Calculated properties

B20 RhGe by PET-OMat-S (machine-learned potential) → V/N 15 Å³/atom [expt.: RhGe (Pnma): volume 15.01 Å³/atom (diffraction)]
monoclinic As2 Sb2 Se3 Te3 (C2/m) by DFT (LDA) → V/N 27 Å³/atom